At the DFT (PBE) level, CoAgAl [No. 156] (biaxially strained by +0.8% in the (0001) plane) shows a net magnetization of 0.35 μB per atom.
At the DFT (LDA) level, BaIn4Ge3 [No. 123] shows a cell volume per atom of 25.5 Å^3/atom.
At the Stillinger-Weber (force field) level, ordered Cd0.125Zn0.875S0.75Te0.25 [No. 156] (biaxially strained by +1.5% in the (11-20) plane) shows a cell volume per atom of 23.1 Å^3/atom.
According to DFT (PBEsol), B20 CoSi [P213] (remark: without LO-TO splitting) has a maximum zone-center phonon frequency (no LO-TO splitting) of 441 cm^-1. In experiments on CoSi (P213), the highest zone-centre phonon is 420 cm⁻¹ (single crystal, infrared reflectivity).
At the DFT (PBE) level, TiCo2Be [Fm-3m] (remark: doubtful) shows a DOS near EF (about ±0.2 eV) of 0.167 states/eV per atom.
At the GFN1-xTB (tight binding) level, ordered W0.25Mo0.75Se2 [No. 25] (biaxially strained by -1.5% in the (010) plane) (remark: doubtful: it relaxed to a cell whose proportions differ from the given one's by over 8%) shows a cell volume per atom of 19.2 Å^3/atom.
At the rev-vdW-DF2 level, B2NP [No. 187] shows a cell volume per atom of 13.2 Å^3/atom.
According to HSE06@PBE, zinc-blende Si0.5Ge0.5 [No. 216] has a calculated band gap of 1.09 eV. As measured, Si0.5Ge0.5 (alloy, amorphous) has an optical gap of 1.45 eV (film, hydrogenated a-Si,Ge:H, about 50 at.% Ge, glow discharge, Tauc plot).
According to rigid-ion Morse (force field), tetragonal perovskite BaTiO3 (at 7.5 GPa) (remark: doubtful) has a lowest Γ-point phonon frequency excluding acoustic modes (imaginary reported as negative) of 204.2 cm^-1.
According to rev-vdW-DF2, CdSnSe2 [No. 99] has a calculated band gap of 0.00 eV.
At the hybrid DFT (HSE06) level, zinc-blende ScN [No. 216] shows a calculated lowest direct bandgap of 3.612 eV. Experimentally, ScN (rock-salt, Fm-3m) has a smallest direct gap of 2.1 eV.
According to DFT (PBE), Ta2O5 [No. 59] (biaxially strained by +0.5% in the (100) plane) has a hole effective mass mh* harmonically averaged over directions of 2.177 m0.
According to DFT (r2SCAN), Ni2Cu3Al3 [C2/m] (-1.5% biaxial strain in the (010) plane) (remark: doubtful) has a cell parameter along the c axis of 6.104 Å and a d_max from Ni to its first coordination shell of 2.832 Å.
According to DFT (r2SCAN), ordered Ge0.25Si0.75O2 [No. 5] (biaxially strained by +1% in the (001) plane) has a hole effective mass mh* harmonically averaged over directions of 2.378 m0.
At the DFT (PBE) level, PtCoO2 [R-3m] (-2.25% biaxial strain in the (0001) plane, other dimensions held) (remark: doubtful) shows a DOS near EF (about ±0.2 eV) of 0.203 states/eV per atom and a strain energy per atom of 17.94 meV/atom.
According to rSCAN, Ag3AuCu2Sn2 [No. 38] (biaxially strained by -0.75% in the (001) plane) has a cell volume per atom of 17.3 Å^3/atom.